When WCu4 (I4/mmm) is calculated with r2SCAN meta-GGA, the ρλ figure of merit for c-axis transport is 18.37 10⁻¹⁶ Ω m².

When CaEuGe6PdPt (Amm2) is calculated with r2SCAN meta-GGA, the bulk modulus is 89 GPa.

We ran rVV10 on GePdS4 (P2/m) (under 2 GPa pressure) and found that its lowest zone-centre optic mode frequency (negative when imaginary) is 118.0 cm-1.

When InAlS2 (Ima2) is calculated with r2SCAN meta-GGA, the orientationally averaged electronic relative permittivity ε_r,∞ is 7.227 and the static refractive index n(0) averaged over directions is 2.688.

We ran r2SCAN meta-GGA on HfSe12Sn5 (C2) and found that its bulk modulus is 10 GPa.

We ran rVV10 on AlAuTe4Zn2 (I-42m) and found that its mean atomic volume is 30.7 Å³/atom.

When Nb3Ru4Cu (I4/mmm) is calculated with r2SCAN meta-GGA, the lowest zone-centre optic mode frequency (negative when imaginary) is 89.21 cm-1.

When Ba2CN2O (R-3m) (with the lattice vectors of Sr2CN2O) is calculated with HSE06 hybrid DFT, the mean nearest-neighbor separation is 1.910 angstrom and the average distance from the Ba site to its 6 nearest neighbors is 2.616 angstrom.

We ran DFT (PBEsol) on AlInS4Zn (I-4) and found that its C13 is 34.44 GPa, its C33 is 59.92 GPa, its C44 is 35.16 GPa, its Poisson's ratio (Hill) is 0.263, its isotropic aggregate V_P is 4.507 km/s and its transverse acoustic velocity v_T in polycrystalline form is 2.557 km/s.

When Cu4LuO8Sc (I-4) is calculated with MACE-MPA-0 (machine-learned potential), the enthalpy of formation is -1.79 eV per atom.

We ran r²SCAN+rVV10 on Bi2Ga2STe5 (R3m) and found that its mean atomic volume is 29.6 Å³/atom.

We ran MACE-MPA-0 (machine-learned potential) on Zr2VCN (C2) and found that its mean atomic volume is 13.2 Å³/atom.

We ran HSE06 hybrid DFT on CsH2K (R3m) and found that its enthalpy of formation is -0.17 eV per atom.

We ran HISS+SOC on Au4CuGa2Y (P4/mmm) and found that its density of states within about 0.2 eV of the Fermi energy is 0.310 states/eV per atom.

We ran MACE-MPA-0 (machine-learned potential) on NiTaW (Ima2) and found that its enthalpy of formation is -0.11 eV per atom.

When BiO5V (C2/c) (with the lattice vectors of VSbO5) is calculated with HSE06 hybrid DFT, the calculated electronic band gap is 2.63 eV.

We ran DD-r²SCANH on Be2CdS2Se (Imm2) (-1.6% strain applied along the [100] axis) and found that its calculated E_g (direct) is 2.989 eV.

We ran DFT (PBEsol) on LuZrTaO6 (P42nm) and found that its conduction-band effective mass is 1.48 m_e.

When NbO4Y (P2/c) (+1.2% strain applied along the [100] axis) is calculated with r2SCAN meta-GGA, the mean atomic volume is 12.3 Å³/atom. Experimentally, unstrained NbO4Y (C2/c) has a volume of 12.36 Å³/atom (diffraction).

When NiAs-type CuSn (+1% isotropic strain within the (0001) plane) is calculated with r2SCAN meta-GGA, the ε_zz (z normal to the (0001) plane) is -0.637 %.

We ran r2SCAN meta-GGA on CsIO6Pd (P312) and found that its conduction-band effective mass is 2.12 m_e.

When S2Sb2Se (R-3m) (under biaxial strain of -2.25% in the (0001) plane, other dimensions fixed) is calculated with r²SCAN+D3(BJ) (remark: without LO-TO splitting), the top zone-centre optical mode is 299 cm-1.

When Al3La (R-3m) is calculated with DFT (PBEsol), the calculated electronic band gap is 0.00 eV.

We ran HSE06+D3 on F4Si (I-43m) (under 6 GPa pressure) (remark: without LO-TO splitting) and found that its top zone-centre optical mode is 992 cm-1.

When Br4HgPbTl2 (C2/m) (-2.25% isotropic strain within the (010) plane) is calculated with SCAN0, the calculated E_g (direct) is 3.756 eV.

We ran r2SCAN meta-GGA on AgCu6In (P-6m2) and found that its electrical resistivity at 300 K is 4.4 μΩ·cm.

We ran OFR2 on FeRh2Ta3 (P4/mmm) and found that its mean atomic volume is 14.9 Å³/atom.

When AlGaTe2 (P-6m2) is calculated with rVV10, the lowest zone-centre optic mode frequency (negative when imaginary) is 16.41 cm-1.

We ran BEEF-vdW on Mo2NiPt (Pmmm) and found that its enthalpy of formation is -0.12 eV per atom.

We ran N12 on AsBe2Na2P (P-6m2) and found that its bulk modulus is 53 GPa.

We ran PET-OMat-S (machine-learned potential) on CuP2Tb (I-4m2) (remark: without LO-TO splitting) and found that its top zone-centre optical mode is 410 cm-1.

We ran r2SCAN meta-GGA on K2O (Pnma) and found that its calculated E_g (direct) is 2.894 eV.